{"formula": "rhombohedral Al1 As1 In1 P1", "sg": "R3m", "case": "+3% biaxial strain parallel to (0001), zero out-of-plane strain", "xc": "GGA-PBEsol", "nearest-neighbor distance averaged over all atoms [Å]": 2.507, "distance from aluminum to the closest atom in its first coordination shell [Å]": 2.468, "d_max from Al to its first coordination shell [Å]": 2.512}
{"formula": "monoclinic Hf1 O4 Zr1", "sg": "Pc", "case": "+0.8% equibiaxial strain in (001)", "xc": "HSE06@PBE", "theoretical band gap [eV]": 5.84}
{"formula": "Cu2ZnSnSe4", "sg": "I-42m", "xc": "mBJ", "theoretical band gap [eV]": 0.20, "lab value": "Cu2ZnSnSe4 (I-4): band gap 1.0 eV (direct)"}
{"formula": "rhombohedral Li1 Na1 Nb2 O6", "sg": "R3", "case": "pressurized to 2 GPa", "xc": "GGA-PBEsol", "frequency of the lowest Γ-point optical mode (negative values denote imaginary frequencies) [cm^-1]": 128.1, "mean high-frequency relative permittivity": 5.424, "static refractive index n(0) averaged over directions": 2.329, "double refraction (ne − no)": -0.048}
{"formula": "rhombohedral Cl6 Cs2 Li1 Lu1", "sg": "R-3m", "xc": "HSE06 hybrid DFT", "theoretical band gap [eV]": 6.81}
{"formula": "TiSiO4", "sg": "P2", "case": "+1.5% biaxial strain in the (100) plane", "xc": "GGA-PBEsol", "remark": "doubtful", "hole effective mass mh* harmonically averaged over directions [m_0]": 2.586}
{"formula": "orthorhombic Ru1 Si2 Zr1", "sg": "Pmn21", "xc": "PET-OMat-S (machine-learned potential)", "frequency of the lowest Γ-point optical mode (negative values denote imaginary frequencies) [cm^-1]": 69.73}
{"formula": "orthorhombic Ge1 Si5", "sg": "Imm2", "case": "uniaxial [001] strain of +2%", "xc": "GGA-PBEsol", "length of lattice vector a [Å]": 3.855, "cell parameter along the b axis [Å]": 11.55, "lattice parameter c [Å]": 5.585, "mass density [g/cm3]": 2.844, "nearest-neighbor distance averaged over all atoms [Å]": 2.368, "distance from germanium to the closest atom in its first coordination shell [Å]": 2.404}
{"formula": "Y3VB7", "sg": "Cmcm", "xc": "GGA-PBE", "volume per atom [Å3/atom]": 11.7}
{"formula": "rhombohedral Li2 Nb1 O6 Ta1", "sg": "R3", "xc": "GGA-PBE", "remark": "without LO-TO splitting", "highest optical phonon frequency at Γ [cm^-1]": 870}
{"formula": "EuSnN2", "sg": "P3m1", "case": "+1.6% biaxial strain in the (0001) plane", "xc": "r2SCAN meta-GGA", "remark": "doubtful: the average over energy may be far from the value at the Fermi level itself, and can even change the other way", "density of states within about 0.2 eV of the Fermi energy [states/eV per atom]": 0.642}
{"formula": "In2GaAl2P5", "sg": "Cm", "xc": "PET-MAD-S 1.6 (machine-learned potential)", "B0 [GPa]": 73}
{"formula": "tetragonal Ag3 Ni3 Sn2", "sg": "P-4m2", "xc": "PET-OMat-S (machine-learned potential)", "polycrystalline shear modulus in the Voigt-Reuss-Hill approximation [GPa]": 23.11, "aggregate Young's modulus Y (VRH) [GPa]": 64.94}
{"formula": "trigonal Cd3 S2 Se1", "sg": "P3m1", "xc": "GGA-PBE", "mass density [g/cm3]": 4.884, "nearest-neighbor distance averaged over all atoms [Å]": 2.590, "length of lattice vector a [Å]": 4.253, "lattice parameter c [Å]": 20.85, "mean distance between the cadmium site and the 4 closest atoms [Å]": 2.606}
{"formula": "Pb1 Se2 Zn1", "case": "two-dimensional (2D) nanosheet", "xc": "GGA-PBE", "frequency of the lowest Γ-point optical mode (negative values denote imaginary frequencies) [cm^-1]": 15.66}
{"formula": "NiSi2", "sg": "Fm-3m", "case": "at 12 GPa", "xc": "GGA-PBEsol", "volume per atom [Å3/atom]": 12.2, "lab value": "NiSi2 (Fm-3m) at ambient pressure: volume 13.17 Å³/atom (diffraction)"}